First-principles data

According to DFT-PBEsol, PtRu (P-6m2, No. 187) has an average volume per atom of 14 Å³ per atom. At the DFT-PBE level, Ga2AlLa3O9 (P-3m1, No. 164) shows an average volume per atom of 12 Å³ per atom. According to PBE+D3(BJ), VWMo2S8 (Pmm2, No. 25) has an average volume per atom of 17 Å³ per atom. At the DFT-PBEsol level, CuMgO2 (Pmn21, No. 31) shows an average volume per atom of 12 Å³ per atom. According to PBE+D3(BJ), ZrHf2S6 (P-31m, No. 162) has an average volume per atom of 22 Å³ per atom. As measured, MoO3 (Pnma) has a volume of 12.69 Å³/atom (diffraction). According to DFT-PBEsol, MoO3 (P6/mmm, No. 191) has an average volume per atom of 15 Å³ per atom. According to EAM (force field), Fe3Ni2 (C2/m) has an average volume per atom of 12 Å³ per atom. At the DFT-r2SCAN level, Sn2TiO6 (C2, No. 5) shows an average volume per atom of 13 Å³ per atom. At the DFT-r2SCAN level, TiGeSi2C2Sn2 (P3m1, No. 156) shows an average volume per atom of 19 Å³ per atom. At the DFT-PBEsol level, Cd5ZnO6 (P31m, No. 157) shows an average volume per atom of 15 Å³ per atom. According to SevenNet-0 (machine-learned potential), ordered Sc0.25In0.25Al0.25Ga0.25N (P2/m, No. 10) has an average volume per atom of 11 Å³ per atom. At the optB88-vdW level, TiCs2BrI4Cl (Cm, No. 8) shows an average volume per atom of 40 Å³ per atom.